Computed values

magnesium metagermanate (MgGeO3) (P2_1/m) by HSE06+D3 → a 5.521 Å, b-axis lattice constant 2.974 Å, lattice parameter c 7.459 Å, density 3.967 g/cc, average nearest-neighbor distance 1.785 Å, conventional unit cell angle β 97.85 deg [expt.: MgGeO3 (ilmenite, R-3): density = 4.97 g/cm³]
ordered Si0.5Ge0.375Sn0.125 (Cmm2) by r²SCAN → a 7.987 Å, b-axis lattice constant 8.017 Å, lattice parameter c 5.667 Å, density 4.109 g/cc, average nearest-neighbor distance 2.421 Å
Sc2NO (R-3m) by PBEsol → a 3.139 Å, lattice parameter c 15.45 Å, density 4.529 g/cc, average nearest-neighbor distance 2.207 Å
CrPt4Ni3 (I4/mmm), -2.4% uniaxial strain along [001] by PBEsol → a 3.819 Å, lattice parameter c 14.12 Å, density 16.26 g/cc, average nearest-neighbor distance 2.591 Å, minimum distance from Ni to its nearest neighbors 2.588 Å, first-shell Ni bond distance (max.) 2.701 Å
CH2ClI (Pna2_1), -1% biaxial strain in the (001) plane by r²SCAN+D3(BJ) → a 7.926 Å, b-axis lattice constant 4.601 Å, lattice parameter c 21.50 Å, density 2.989 g/cc, average nearest-neighbor distance 1.435 Å, minimum distance from Cl to its nearest neighbors 1.767 Å [expt.: CH2ClI (Pna21): a = 7.967, b = 4.87, c = 21.351 Å (180 K, diffraction, on the paper's own axes)]
ScAgIn2 (Fm-3m) by r²SCAN → a 6.975 Å, density 7.487 g/cc, average nearest-neighbor distance 3.020 Å
Pd5CuCd4 (P4/mmm), +3% uniaxial strain along [110] by r²SCAN → a 3.102 Å, lattice parameter c 17.09 Å, density 10.56 g/cc, average nearest-neighbor distance 2.739 Å, minimum distance from Pd to its nearest neighbors 2.594 Å, first-shell Pd bond distance (max.) 3.102 Å
Sc3Ru2Ga (P4/mmm) by r²SCAN → a 3.259 Å, lattice parameter c 9.683 Å, density 6.567 g/cc, average nearest-neighbor distance 2.770 Å, minimum distance from Sc to its nearest neighbors 2.725 Å, first-shell Sc bond distance (max.) 3.541 Å
Sc3UCo6Ge2 (P3m1), +1% biaxial strain in the (0001) plane by r²SCAN → a 5.098 Å, lattice parameter c 7.508 Å, density 8.566 g/cc, average nearest-neighbor distance 2.495 Å, minimum distance from Co to its nearest neighbors 2.364 Å, first-shell Co bond distance (max.) 2.960 Å
Pb4CdTe5 (C2/m), at 4.5 GPa by HSE06 → a 14.63 Å, b-axis lattice constant 4.424 Å, lattice parameter c 10.80 Å, density 8.601 g/cc, average nearest-neighbor distance 3.075 Å, minimum distance from Cd to its nearest neighbors 2.994 Å
MnVSe3 (P2_1/m), +1.5% biaxial strain in the (001) plane by r²SCAN+rVV10 → a 6.845 Å, b-axis lattice constant 3.542 Å, lattice parameter c 9.044 Å, density 5.490 g/cc, average nearest-neighbor distance 2.488 Å, minimum distance from Mn to its nearest neighbors 2.470 Å
VCo3 (P6_3/mmc), +1.5% biaxial strain in the (0001) plane by r²SCAN → a 4.997 Å, lattice parameter c 11.91 Å, density 8.806 g/cc, average nearest-neighbor distance 2.434 Å, minimum distance from V to its nearest neighbors 2.425 Å, first-shell V bond distance (max.) 2.506 Å [expt.: unstrained VCo3 (P63/mmc): a = 5.032, c = 12.27 Å (diffraction)]
ordered Ge0.5Si3.5C (Imm2), at 1.5 GPa by PBEsol → a 3.409 Å, b-axis lattice constant 18.45 Å, lattice parameter c 4.876 Å, density 3.176 g/cc, average nearest-neighbor distance 2.081 Å, minimum distance from C to its nearest neighbors 1.929 Å
IrAl2 (Fm-3m), +2% uniaxial strain along [111] by r²SCAN → a 5.863 Å, density 8.117 g/cc, average nearest-neighbor distance 2.532 Å, minimum distance from Al to its nearest neighbors 2.532 Å, first-shell Al bond distance (max.) 2.559 Å, mean transverse strain ε_trans -0.692 %
Pt2Ni3Pb4 (P3m1), at 3 GPa by r²SCAN → a 4.286 Å, lattice parameter c 10.48 Å, density 13.89 g/cc, average nearest-neighbor distance 2.618 Å, minimum distance from Ni to its nearest neighbors 2.482 Å, first-shell Ni bond distance (max.) 2.834 Å
TiNb4 (C2/m) by r²SCAN → a 13.84 Å, b-axis lattice constant 4.618 Å, lattice parameter c 2.820 Å, density 7.820 g/cc, average nearest-neighbor distance 2.811 Å, conventional unit cell angle β 98.71 deg
Ta3WTi2C6 (P-3m1) by r²SCAN → a 3.117 Å, lattice parameter c 15.23 Å, density 11.59 g/cc, average nearest-neighbor distance 2.194 Å, minimum distance from Ti to its nearest neighbors 2.189 Å, first-shell Ti bond distance (max.) 2.200 Å
PbSrTi2O6 (P4/mmm), at 2 GPa by r²SCAN → a 3.912 Å, lattice parameter c 7.831 Å, density 6.742 g/cc, average nearest-neighbor distance 2.114 Å, minimum distance from O to its nearest neighbors 1.945 Å, first-shell O bond distance (max.) 1.970 Å
CoMn2NbO6 (P1) by PBEsol → a 4.974 Å, b-axis lattice constant 5.062 Å, lattice parameter c 5.441 Å, density 5.692 g/cc, average nearest-neighbor distance 1.925 Å
Fe2WCSn (P4/mmm) by PBEsol → a 3.928 Å, lattice parameter c 4.102 Å, density 11.18 g/cc, average nearest-neighbor distance 2.144 Å, minimum distance from C to its nearest neighbors 1.964 Å, first-shell C bond distance (max.) 2.051 Å
CoNi3SiGe (P3m1), at 6 GPa by r²SCAN → a 3.875 Å, lattice parameter c 4.934 Å, density 8.688 g/cc, average nearest-neighbor distance 2.304 Å, minimum distance from Co to its nearest neighbors 2.425 Å, first-shell Co bond distance (max.) 2.607 Å
CoPt4Ni3 (I4/mmm), at 4.5 GPa by PBEsol → a 3.765 Å, lattice parameter c 14.28 Å, density 16.66 g/cc, average nearest-neighbor distance 2.589 Å, minimum distance from Pt to its nearest neighbors 2.588 Å, first-shell Pt bond distance (max.) 2.662 Å
NbFe2 (Fd-3m), no spin by PBEsol → a 6.653 Å, density 9.231 g/cc, average nearest-neighbor distance 2.487 Å
ordered Hf0.6Ti0.4Se1.8Te0.2 (P3m1) by rev-vdW-DF2 → a 3.679 Å, lattice parameter c 31.00 Å, density 6.716 g/cc, average nearest-neighbor distance 2.640 Å, minimum distance from Ti to its nearest neighbors 2.541 Å, first-shell Ti bond distance (max.) 2.806 Å